Computed values

Task: estimate the r²SCAN result for Heusler SnMnCo2.
Answer: net spin moment 1.30 μ_B/atom
When it is measured, the saturation moment per atom is 1.235 μB (powder, 5 K, SQUID).

Q: What does r²SCAN give for RbSbO3 in No. 148?
A: The average volume per atom is 16.6 Å^3/atom.

Q: What does r2SCAN+DMFT at 600 K with J = 0.3 eV, paramagnetic give for VNb2N3 in No. 194 (j: 0.3, double counting: following, bands: r2scan, kelvin: 600)?
A: The theoretical paramagnetic-phase band gap from dynamical mean-field theory is 0.0 eV, the largest long-lived local moment along one axis in paramagnetic DMFT is 0.57 Bohr magnetons and the largest single-axis instantaneous local moment from dynamical mean-field theory is 1.69 Bohr magnetons.

Q: What does HSE give for iron dioxide (FeO2) in No. 122?
A: The theoretical lowest direct bandgap is 1.72 eV.

Q: What does GGA-PBEsol give for Ni4CoAc in No. 187?
A: The maximum magnetic moment on an individual atom is 1.44 Bohr magnetons, the magnetization is 0.37 T, the abs((N_↑ − N_↓)/(N_↑ + N_↓)) at EF is 66 % and the energy change from FM to the most stable non-FM ordering is 75 meV per magnetic atom.

Task: estimate the r²SCAN result for Al2ZnMn in No. 123.
Answer: heat of formation -0.12 eV/atom

Q: What does r²SCAN give for TiMn2Ge in No. 225?
A: The net spin moment is 1.20 μ_B/atom.

Task: estimate the r²SCAN result for the (110) surface of Cs3BaInSn3 in C2/c (remark: perhaps lowered by a distortion).
Answer: surface energy γ 0.26 J/m2

Q: What does r²SCAN give for ThScZrP2ON in R3m?
A: The heat of formation is -2.11 eV/atom.

Q: What does r2SCAN+rVV10 give for CoFeSe3 in R3c?
A: The average volume per atom is 16.7 Å^3/atom.

Q: What does r²SCAN give for Mn2CsSbBr2 in No. 62?
A: The crystallographic density Dx is 4.11 g/cm³, the decomposition energy ΔEd (compound minus competing phases) is 91 meV/atom and the cohesive energy is 3.07 eV/atom.

Q: What does r2SCAN+U+rVV10 give for YNiO5P in No. 2?
A: The heat of formation is -2.68 eV/atom.

Task: estimate the r²SCAN result for the (103) surface of Be2BaN2 in No. 140.
Answer: surface energy γ 0.96 J/m2

Q: What does r2SCANh give for CrFeNiS4 in No. 74?
A: The band gap calculated with the r2SCANh hybrid functional is 0.99 eV and the offset of the lowest direct bandgap above the fundamental bandgap with the r2SCANh hybrid functional is 0.23 eV.

Q: What does r²SCAN give for Mn3Ni2Be20Al5 in Cmc21?
A: The average volume per atom is 9.2 Å^3/atom.

Task: estimate the G0W0 from HSE06 with spin-orbit coupling result for BiGaCdSe in No. 187 (start: HSE06).
Answer: energy margin of the topological classification (G0W0) 0.04 eV

Q: What does derived from r2SCAN and from AFQMC on cohesion (with the RPA's size correction) give for BeCN2 in No. 33?
A: The volumetric cohesive energy E_coh/V from auxiliary-field QMC is 0.927 eV/Å³.

Q: What does r²SCAN give for Cs5CBr4 in No. 2?
A: The G-modulus is 7 GPa and the E is 17 GPa.

Task: estimate the r²SCAN result for IrCuO3 in No. 2.
Answer: net spin moment 0.00 μ_B/atom

Task: estimate the r2SCAN+rVV10 result for GeTeS4 in No. 194.
Answer: average volume per atom 21.8 Å^3/atom

Q: What does r²SCAN give for AlFe3O6 in No. 146?
A: The maximum magnetic moment on an individual atom is 3.80 Bohr magnetons, the magnetization is 0.60 T and the energy change from FM to the most stable non-FM ordering is -262 meV per magnetic atom.

Task: estimate the r²SCAN result for ZrSc3N in No. 8 (remark: the magnetic order is undecided).
Answer: net spin moment 0.19 μ_B/atom

Q: What does r²SCAN give for the (110) surface of spinel dimagnesium silicate?
A: The surface energy γ is 1.94 J/m2.

Task: estimate the r2SCAN+rVV10 result for zirconium dinitrate oxide (ZrO(NO3)2) in No. 62.
Answer: net spin moment 0.00 μ_B/atom